DFT results

At the r2SCAN level, Mg substituting for Ti (site 2 of 3) in Ti4Mo4C5 (space group Cm) (1 in 8) shows a density of states within about 0.4 eV of the Fermi level of 0.500 states/eV per atom.

According to PBEsol, N substituting for C (site 2 of 2) in Zr5Al2C3 (space group C2/m) (1 in 9) has a density of states within about 0.4 eV of the Fermi level of 0.332 states/eV per atom.

At the PBEsol level, InGa₂As₂Bi (space group P3m1) (remark: doubtful) shows a density of states within about 0.4 eV of the Fermi level of 0.171 states/eV per atom.

At the PBE+D3(BJ) level, Br substituting for S (site 1 of 4) in TaMo3S8 (space group Pmm2) (1 in 16) (remark: doubtful) shows a density of states within about 0.4 eV of the Fermi level of 0.141 states/eV per atom.

According to PBE+D3(BJ), a neutral S vacancy defect (site 3 of 4) in Nb₃SnS₈ (space group Imm2) (24 atoms per supercell) has a density of states within about 0.4 eV of the Fermi level of 0.416 states/eV per atom.

According to PBEsol, a neutral Ni vacancy in NiO (space group Fm-3m) (32-atom cell) (remark: doubtful) has a density of states within about 0.4 eV of the Fermi level of 0.849 states/eV per atom, a net spin moment of the cell of 10.91 μB and a largest spin moment on one atom of 0.739 μB.

According to BLYP, VNbO4 (space group Cmmm) has a density of states within about 0.4 eV of the Fermi level of 0.530 states/eV per atom, a spin polarisation near the Fermi level of 77.84 % and a largest spin moment on one atom of 1.466 μB.

According to r2SCAN, Rb₄Au₇Sn₂ (space group R3̄m) has a density of states within about 0.4 eV of the Fermi level of 0.247 states/eV per atom.

According to PBE, a substitutional Ir impurity at the Ru site in ruthenium dioxide (space group P4₂/mnm) (1 out of 8) has a density of states within about 0.4 eV of the Fermi level of 0.598 states/eV per atom.

According to LAK, TiCo₂Al (space group P4/mmm) (remark: doubtful) has a density of states within about 0.4 eV of the Fermi level of 0.286 states/eV per atom, a spin polarisation near the Fermi level of 81.85 % and a largest spin moment on one atom of 1.031 μB. Experimentally, TiCo2Al (Fm-3m) has an ordered moment of 0.35 μB (for Co).

At the r2SCAN level, Bi substituting for Si (next to 4 Si) in Sn2GeSi5 (space group R3m) (1 in 20) shows a density of states within about 0.4 eV of the Fermi level of 0.127 states/eV per atom.

According to LAK, ordered Zr₀.₅Ti₀.₅N (space group R3̄m) has a density of states within about 0.4 eV of the Fermi level of 0.379 states/eV per atom.

At the PBEsol level, a substitutional Fe impurity at the Co site (site 2 of 2) in C14 TaCo₂ (doped with 4.17% iron) shows a density of states within about 0.4 eV of the Fermi level of 1.371 states/eV per atom, a spin polarisation near the Fermi level of -3.33 % and a largest spin moment on one atom of 1.214 μB.

According to PBEsol, a neutral Si vacancy defect (site 1 of 3) in Ba₂SrSi₆ (space group P1̄) (36 atoms per supercell) has a density of states within about 0.4 eV of the Fermi level of 0.363 states/eV per atom.

According to LDA, MoNbTe₄ (space group P6̄m2) has a density of states within about 0.4 eV of the Fermi level of 0.459 states/eV per atom.

At the r2SCAN level, a substitutional Pb impurity at the Sb site in ullmannite nickel antimony sulfide (doped with 12.5% lead) shows a density of states within about 0.4 eV of the Fermi level of 0.454 states/eV per atom.

According to r2SCAN, a substitutional Zn impurity at the Tl site in NaTlIn₂C₂ (space group P6̄m2) (1 out of 4) has a density of states within about 0.4 eV of the Fermi level of 0.256 states/eV per atom.

According to PBE, a substitutional Mg impurity at the Co site in InCoO₃ (space group P6₃/mmc) (1 out of 6) has a density of states within about 0.4 eV of the Fermi level of 0.556 states/eV per atom, a spin polarisation near the Fermi level of -63.92 % and a largest spin moment on one atom of 1.483 μB.

According to PBE, neutral antisite B on the P sublattice (site 1 of 2) in AlB₂As₂P (space group P3m1) (48 atoms per supercell) has a density of states within about 0.4 eV of the Fermi level of 0.086 states/eV per atom.

According to PBEsol+D3(BJ), AuAlGa (space group F4̄3m) has a density of states within about 0.4 eV of the Fermi level of 0.293 states/eV per atom.

According to LDA, palladium diselenide (space group Pa3̄) has a density of states within about 0.4 eV of the Fermi level of 0.561 states/eV per atom.

At the RPBE level, Mn2IrCoGe2 (space group P-6m2) shows a density of states within about 0.4 eV of the Fermi level of 0.697 states/eV per atom, a spin polarisation near the Fermi level of -9.73 % and a largest spin moment on one atom of 2.902 μB.

According to PBEsol, a neutral Ru vacancy in Ru (space group Fm-3m) (27-atom cell) has a density of states within about 0.4 eV of the Fermi level of 1.056 states/eV per atom.

At the PBEsol level, a substitutional Bi impurity at the Mo site in a sheet of molybdenum ditelluride (doped with 12.5% bismuth) shows a density of states within about 0.4 eV of the Fermi level of 0.417 states/eV per atom.